Calculations on C<sub>6</sub>Al<sub>2</sub>Cl<sub>10</sub>N<sub>2</sub>S<sub>4</sub> in P-1, triclinic (P = 1.5 GPa) with r²SCAN+D4 yield a hole effective mass m<sub>h</sub>* harmonically averaged over directions of 3.125 m₀.

With PBEsol, we obtain for Sn<sub>2</sub>Ge<sub>2</sub>SeTe<sub>3</sub> in Cm, monoclinic a cell volume per atom of 28 Å3/atom.

Calculations on VAsO<sub>5</sub> in P4/nmm, tetragonal with HSE06+D3 yield a lowest photon energy hν with α ≥ 10 μm⁻¹ of 4.394 eV, a R at 589 nm of 11.00 %, an optical constant n at 589 nm of 1.992, a k at 589 nm of 0.000, an optical constant n at 193 nm of 2.123 and a k at 193 nm of 0.407.

Calculations on BaVI4 in P2/m with vdW-DF-cx yield a cell volume per atom of 38 Å3/atom.

With GAM, we obtain for CsZn2I5 in C2 (remark: without LO-TO splitting) a maximum zone-center phonon frequency (no LO-TO splitting) of 184 cm-1.

With PBE0@PBE, we obtain for Hg<sub>3</sub>Bi<sub>2</sub>S<sub>2</sub>Cl<sub>8</sub> in C2/m, monoclinic a computed lowest direct bandgap of 4.833 eV. In the lab, Hg3Bi2S2Cl8 (C2/m) shows a band gap of 3.26 eV (optical measurement).

Calculations on Ni<sub>2</sub>Cu<sub>4</sub>Al in R3m, rhombohedral (biaxially strained by -0.8% in the (0001) plane) with PBEsol (remark: doubtful) yield a spin polarization near the Fermi level of -21.74 %.

Calculations on Sn<sub>2</sub>HfS<sub>4</sub>Se<sub>2</sub> in C2/m, monoclinic with HSE06+D3(BJ) yield a computed lowest direct bandgap of 1.392 eV.

Calculations on C3Ge3Si2 in R3m with PET-OMat-S (machine-learned potential) yield a cell volume per atom of 15 Å3/atom.

With PET-OMat-S (machine-learned potential), we obtain for MnFe3 in P4/mmm a cell volume per atom of 11 Å3/atom.

Calculations on Mn<sub>3</sub>Sn<sub>2</sub> in Pnma, orthorhombic with HSE12 yield a computed E<sub>g</sub> of 0.0 eV.

Calculations on Mn<sub>4</sub>CoPtNi<sub>4</sub> in P4/m, tetragonal (biaxially strained by +3% in the (001) plane) with r2SCAN (remark: not the ground state) yield a density of states within about 0.2 eV of the Fermi energy of 0.434 states/eV per atom, a spin polarization near the Fermi level of -24.61 % and a highest spin moment of any atom of 3.702 μB.

Calculations on Nb<sub>8</sub>Cd in I4/mmm, tetragonal with GFN1-xTB (tight binding) yield a min. optical phonon freq. at Γ (imag. as negative) of 55.16 cm-1.

With r2SCAN, we obtain for NbRu<sub>3</sub>O<sub>8</sub> in C2/m, monoclinic (biaxially strained by +1% in the (001) plane) a density of states within about 0.4 eV of the Fermi energy of 0.644 states/eV per atom, an E<sub>strained</sub> − E<sub>unstrained</sub> of 1.547 meV/atom and a mean biaxial stress (tension positive) of 2.464 GPa.

Calculations on TiVMo<sub>2</sub>N<sub>2</sub> in Amm2, orthorhombic with r²SCAN+SOC yield a density of states within about 0.2 eV of the Fermi energy of 0.588 states/eV per atom.

Calculations on Pd<sub>5</sub>PbP in P4/mmm, tetragonal with TM yield a computed E<sub>g</sub> of 0.0 eV.

With HISS, we obtain for MnRuGe in P6<sub>3</sub>/mmc, hexagonal (in the MnCoGe lattice) a density of states within about 0.2 eV of the Fermi energy of 0.242 states/eV per atom, a spin polarization near the Fermi level of 23.53 % and a highest spin moment of any atom of 3.842 μB.

With Stillinger-Weber (force field), we obtain for Cd<sub>3</sub>Zn<sub>2</sub>Se<sub>3</sub>Te<sub>2</sub> in Cm, monoclinic a bulk modulus B<sub>0</sub> of 56 GPa.

With AM05, we obtain for Ge<sub>3</sub>Si<sub>4</sub>C<sub>3</sub> in Cm, monoclinic (biaxially strained by +0.5% in the (100) plane) a density of states within about 0.2 eV of the Fermi energy of 0.097 states/eV per atom.

Calculations on Pb3MgS4 in P4/mmm with HSE06 yield a computed E<sub>g</sub> of 0.8 eV.

With PBEsol, we obtain for CrFe<sub>2</sub>Ru in I4/mmm, tetragonal (remark: doubtful) a longitudinal sound speed in the polycrystalline material of 6.825 km s⁻¹, a polycrystalline transverse sound velocity of 3.943 km s⁻¹ and a Θ<sub>D</sub> (elastic) of 580.8 K.

With PBEsol, we obtain for TiTe<sub>3</sub> in P4/mmm, tetragonal (biaxially strained by -2% in the (110) plane) an ε<sub>⊥</sub> (normal to the (110) plane) of 1.026 %.

With r2SCAN, we obtain for SrPdCuAsSb in P4/nmm, tetragonal a length of lattice vector a of 4.554 angstrom, a c lattice constant of 10.15 angstrom, a calculated density of 7.165 g cm⁻³ and a nearest-neighbor distance averaged over all atoms of 2.724 angstrom.

Calculations on Fe2PdAlC in P4/mmm with PBEsol yield a cell volume per atom of 11 Å3/atom.

With PET-OMat-S (machine-learned potential), we obtain for ZrAuSb in Pnma a min. optical phonon freq. at Γ (imag. as negative) of 30.14 cm-1.

With BEEF-vdW, we obtain for kotulskite (PdTe) a second-order elastic constant C<sub>13</sub> of 63.09 GPa, a second-order elastic constant C<sub>33</sub> of 126.6 GPa, a second-order elastic constant C<sub>44</sub> of 16.77 GPa, a ν<sub>VRH</sub> of 0.404, a longitudinal sound speed in the polycrystalline material of 3.588 km s⁻¹ and a polycrystalline transverse sound velocity of 1.440 km s⁻¹.

With r²SCAN+D3(BJ), we obtain for GaAl<sub>2</sub>As<sub>3</sub> in P3m1, trigonal (biaxially strained by +2.4% in the (0001) plane) a computed lowest direct bandgap of 1.194 eV.

Calculations on Cd<sub>2</sub>Mn<sub>2</sub>SSe<sub>3</sub> in P1, triclinic ([001] axis strained uniaxially by +1.2%) with PBEsol yield a computed E<sub>g</sub> of 1.1 eV.

Calculations on Na<sub>2</sub>H<sub>4</sub>InO<sub>4</sub>I in P4/nmm, tetragonal with r2SCAN yield an average electron effective mass of 0.40 m₀.

Calculations on a sheet of ZnCl2 (+0.75% biaxial strain in its plane) with PET-OMAD-S (machine-learned potential) yield a min. optical phonon freq. at Γ (imag. as negative) of 119.7 cm-1.

With HSE06, we obtain for Sc<sub>4</sub>CSeS<sub>2</sub> in P-1, triclinic a computed E<sub>g</sub> of 0.0 eV.

With PET-OMat-S (machine-learned potential), we obtain for Cr<sub>2</sub>NiAg in P4/mmm, tetragonal a G<sub>VRH</sub> of 76.63 GPa, a polycrystalline Young's modulus (Hill) of 202.6 GPa, an ω<sub>max</sub>(Γ) of the simulation cell of 283.3 cm-1 and a ν<sub>VRH</sub> of 0.322.